Task: estimate the SOGGA11-X result for C12H10P2Te2 (P1) (at 2 GPa).
Answer: theoretical min. direct gap 2.914 eV

Q: What does HSE06+D3(BJ) give for C6H14O5 (C2) (at 1.5 GPa)?
A: The theoretical min. direct gap is 7.878 eV and the hole conductivity effective mass (directional harmonic mean) is 2.036 mₑ.

Task: estimate the DFT-HSE06 result for Pb2LiCuS2F2 (P-4m2).
Answer: theoretical min. direct gap 2.052 eV

Task: estimate the DFT-r2SCAN result for Sc₃BP₄ (R3m, rhombohedral) (with the lattice vectors of Al₃BP₄).
Answer: theoretical min. direct gap 1.181 eV

Task: estimate the GW (G0W0 from r2SCAN) result for ZnI2 (R-3m).
Answer: theoretical min. direct gap 3.476 eV
In experiments on ZnI2 (I41/acd), the band gap is 4.75 eV.

Task: estimate the DFT-HSE06 result for Ga₇P₃As₄ (R3m, rhombohedral).
Answer: theoretical min. direct gap 1.720 eV

Task: estimate the GW (G0W0 from r2SCAN) result for C₄₆H₅₄Si₂ (P1̄, triclinic).
Answer: theoretical min. direct gap 2.620 eV

Task: estimate the DFT-r2SCAN result for HfSi₅N₈ (I4̄, tetragonal).
Answer: theoretical min. direct gap 4.032 eV

Q: What does r2SCANh give for SnPb₂STeSe (Cm, monoclinic)?
A: The theoretical min. direct gap is 0.993 eV.

Task: estimate the LAK result for GaAg₂AsSe₄ (I4̄, tetragonal).
Answer: theoretical min. direct gap 1.543 eV

Q: What does r2SCAN+rVV10 give for C8H4N2 (P21/c)?
A: The theoretical min. direct gap is 3.595 eV.

Task: estimate the HSEsol result for BaLi₂GeSTeSe₂ (Cm, monoclinic) (with the lattice vectors of Li₂BaSiSTeSe₂).
Answer: theoretical min. direct gap 1.872 eV

Q: What does HISS give for AlAsSSe₃ (P1, triclinic) (-0.8% uniaxial strain parallel to [010])?
A: The theoretical min. direct gap is 2.655 eV, the E_strain is 0.101 meV/atom and the σ (uniaxial, tension positive) is -0.153 GPa.

Q: What does DFT-r2SCAN give for β-iron disilicide ((010) plane strained biaxially by -2%)?
A: The theoretical min. direct gap is 1.091 eV.
As measured, FeSi2 (β, Cmce) has a smallest direct gap of 0.87 eV (single crystal, 300 K, p-type, from fit to temperature dependence, optical absorption).

Task: estimate the N12-SX result for In₆Se₅S (P3m1, trigonal).
Answer: theoretical min. direct gap 1.264 eV

Task: estimate the DFT-HSE06 result for HfZrPtSe₆ (hafnium zirconium platinum selenide) (Cm, monoclinic).
Answer: theoretical min. direct gap 1.267 eV

Q: What does DFT-PBEsol give for ZnCdVN₃ (zinc cadmium vanadium nitride) (Cm, monoclinic) (with the lattice vectors of ZnCdTaN₃)?
A: The theoretical min. direct gap is 1.369 eV.

Q: What does DFT-PBEsol give for HgAu₂SiSe₄ (Pmn2₁, orthorhombic)?
A: The theoretical min. direct gap is 0.514 eV.

Q: What does r2SCAN+SOC give for silica (SiO₂) (I4₁/amd, tetragonal)?
A: The theoretical min. direct gap is 7.717 eV.
When SiO2 (P42/mnm) is measured, the optical gap is 8.75 eV (single crystal, 290 K, optical absorption threshold).

Task: estimate the DFT-PBEsol result for Na2Ba2UO2S4 (P-1) (+4.5% biaxial strain in the (001) plane).
Answer: theoretical min. direct gap 1.385 eV

Task: estimate the DFT-HSE06 result for B5N3As2 (Cm).
Answer: theoretical min. direct gap 1.050 eV

Task: estimate the GW (G0W0 from HSE06) result for TiBa₂GeO₆ (P4/mmm, tetragonal).
Answer: theoretical min. direct gap 4.456 eV and median photon energy hν for optical transitions 10.40 eV

Task: estimate the DD-r2SCANH result for Li2SrNb2O7 (I4/mmm) (+1% biaxial strain in the (001) plane).
Answer: theoretical min. direct gap 4.071 eV

Task: estimate the DFT-r2SCAN result for cubic strontium zirconate.
Answer: theoretical min. direct gap 4.198 eV